{"compound": "AgHgAsS3", "space_group": "Cc", "system": "(001) plane strained biaxially by +0.5%", "method": "DFT (PBE)", "a-axis length [Å]": 6.818, "b lattice parameter [Å]": 11.57, "c [Å]": 7.880, "density [g cm⁻³]": 5.585, "mean nearest-neighbour distance [Å]": 2.378, "shortest As nearest-neighbour distance [Å]": 2.285, "lab value": "AgHgAsS3 (Cc): a = 6.643, c = 7.732 Å (X-ray diffraction, on the paper's own axes); unstrained AgHgAsS3 (laffittite, Cc): density 6.11 g/cm³"}
{"compound": "La2TiRuO6", "space_group": "P4/mmm", "system": "pressurized to 4 GPa", "method": "r2SCAN meta-GGA", "a-axis length [Å]": 3.951, "c [Å]": 7.736, "density [g cm⁻³]": 7.187, "mean nearest-neighbour distance [Å]": 2.089, "shortest Ti nearest-neighbour distance [Å]": 1.878, "distance from Ti to its farthest first-shell neighbor [Å]": 1.976}
{"compound": "Zr4GeSb7", "space_group": "Pm", "system": "(001) plane strained biaxially by +1.6%", "method": "r2SCAN meta-GGA", "a-axis length [Å]": 7.450, "b lattice parameter [Å]": 4.050, "c [Å]": 9.578, "density [g cm⁻³]": 7.411, "mean nearest-neighbour distance [Å]": 2.961, "shortest Ge nearest-neighbour distance [Å]": 2.816}
{"compound": "SnSiC2", "space_group": "P3m1", "system": "+1.5% uniaxial strain along [1-100]", "method": "DFT (PBEsol)", "a-axis length [Å]": 3.355, "c [Å]": 16.38, "density [g cm⁻³]": 5.380, "mean nearest-neighbour distance [Å]": 1.967, "shortest Sn nearest-neighbour distance [Å]": 2.100, "distance from Sn to its farthest first-shell neighbor [Å]": 2.200}
{"compound": "Ta4Ti3C7", "space_group": "Cm", "method": "DFT (PBEsol)", "a-axis length [Å]": 13.51, "b lattice parameter [Å]": 3.107, "c [Å]": 7.596, "density [g cm⁻³]": 10.69, "mean nearest-neighbour distance [Å]": 2.169, "interaxial angle β in the conventional cell [deg]": 112.0}
{"compound": "Li4TiO4", "space_group": "Cmcm", "method": "DFT (PBE)", "a-axis length [Å]": 7.965, "b lattice parameter [Å]": 7.448, "c [Å]": 6.172, "density [g cm⁻³]": 2.533, "mean nearest-neighbour distance [Å]": 1.894, "shortest Ti nearest-neighbour distance [Å]": 1.837}
{"compound": "In4PAs2Sb", "space_group": "Amm2", "system": "-1.6% [010] uniaxial strain", "method": "DFT (PBE)", "a-axis length [Å]": 4.415, "b lattice parameter [Å]": 8.713, "c [Å]": 12.58, "density [g cm⁻³]": 5.227, "mean nearest-neighbour distance [Å]": 2.648, "shortest In nearest-neighbour distance [Å]": 2.607}
{"compound": "Sr2TiRuO6", "space_group": "I4/m", "method": "DFT (PBEsol)", "a-axis length [Å]": 5.502, "c [Å]": 7.788, "density [g cm⁻³]": 5.920, "mean nearest-neighbour distance [Å]": 2.092}